Cs$_{2}$BaS$_{2}$ in R$\bar{3}$m
functional: r2SCAN+rVV10
calculated isolated monolayer bandgap: 1.31 eV

PdAu2O4 in I41/a
functional: r2SCAN+rVV10
ρ: 8.68 g/cc
decomposition energy ΔE$_{d}$ (compound minus competing phases): 142 meV per atom
cohesive energy E$_{c}$: 3.54 eV/atom

YCuW2O8 in P-1
functional: r2SCAN meta-GGA
volume: 12.9 Å^3/atom
measured: YCuW2O8 (P1): volume = 12.59 Å³/atom (diffraction)

Na3FeO2 in Imm2
functional: r2SCAN meta-GGA
enthalpy of formation: -1.19 eV/atom

CsBaBiO4 in I4mm
functional: r2SCANh
volume: 18.4 Å^3/atom

Pb$_{2}$InBr$_{5}$ in I4/mcm
functional: HSE06 hybrid DFT
calculated band gap: 3.28 eV

GdPd$_{2}$Ga$_{3}$ in P6/mmm
functional: r2SCAN meta-GGA
enthalpy of formation: -0.77 eV/atom

NaPuF$_{4}$ in P$\bar{6}$
functional: r2SCAN meta-GGA
calculated band gap: 0.70 eV